Task: estimate the v2-sregTM result for Al₄NP₃ [Amm2, #38] (under biaxial strain of +1.5% in the (001) plane, other dimensions fixed) (remark: doubtful: the gap is so narrow that the bands may be crossed or inverted).
Answer: computed direct band gap 0.063 eV

Q: What does rMS-RPBEl give for As₂LaRu₂ [I4/mmm, #139]?
A: The mean density of states in a window of roughly ±0.2 eV centred on EF is 0.464 states/eV per atom.

Q: What does DFT-r2SCAN give for K₃SbSe₃ [R3m, #160]?
A: The mass per unit volume is 3.344 g/cm3, the mean nearest-neighbour (NN) spacing is 2.876 angstrom, the a-axis length is 11.08 angstrom, the cell length c is 6.669 angstrom and the mean radius of the first coordination shell around the selenium site is 2.562 angstrom.

Task: estimate the PET-MAD-S 1.6 (machine-learned potential) result for AgGaMgTe₃ [Cm, #8].
Answer: formation energy per atom -0.57 eV per atom

Task: estimate the r²SCAN0 result for ordered W₀.₇₅Mo₀.₂₅S₀.₇₅Se₁.₂₅ [P3m1, #156].
Answer: computed direct band gap 1.886 eV

Q: What does DFT-PBEsol give for Ba₂GaNbO₆ [Fm-3m, #225] (remark: without LO-TO splitting)?
A: The highest Γ-point phonon frequency is 767 cm⁻¹.

Q: What does DFT-PBEsol give for CdNa₂STe [P3m1, #156]?
A: The static relative permittivity is 11.9.

Task: estimate the PET-OMat-S (machine-learned potential) result for ordered AuGaTe₀.₅Se₁.₅ [C2, #5].
Answer: formation energy per atom -0.30 eV per atom

Q: What does HSE12s give for AsCuZn [P6₃mc, #186] (remark: doubtful)?
A: The computed band gap is 0.26 eV.

Q: What does SevenNet-l3i5 (machine-learned potential) give for MgZn3S3Se [Amm2]?
A: The volume is 21.8 Å3/atom.

Task: estimate the DFT-r2SCAN result for normal spinel Al₂MgO₄ (remark: without LO-TO splitting).
Answer: highest Γ-point phonon frequency 770 cm⁻¹
Experiment gives Al2MgO4 (Fd-3m) a highest zone-centre phonon of 768 cm⁻¹ (cubic spinel, single crystal, confocal Raman).

Task: estimate the DFT (LDA) result for AsIn₄NP₂ [P3m1, #156].
Answer: volume 22.8 Å3/atom

Task: estimate the TM result for Sc3CoAl3SiGe [P-6].
Answer: volume 16.3 Å3/atom

Task: estimate the DFT-HSE06 result for Ge₂LuSc [Amm2, #38].
Answer: mean density of states in a window of roughly ±0.2 eV centred on EF 0.372 states/eV per atom and average Fermi velocity 6.226 10⁵ m/s

Q: What does DFT-PBEsol give for AlCd₂Zn₃ [R-3m, #166]?
A: The mean density of states in a window of roughly ±0.2 eV centred on EF is 0.316 states/eV per atom, the orientationally averaged unscreened plasma frequency is 8.261 eV, the basal-plane Drude plasma energy ħω_p is 7.416 eV, the Drude ħω_p (c-axis component) is 9.732 eV, the orientation-averaged ρλ product is 9.350 10⁻¹⁶ Ω m² and the (ρλ)_ab is 11.21 10⁻¹⁶ Ω m².

Q: What does HISS give for CaZr2Ru2 [I4/mmm]?
A: The volume is 21.9 Å3/atom.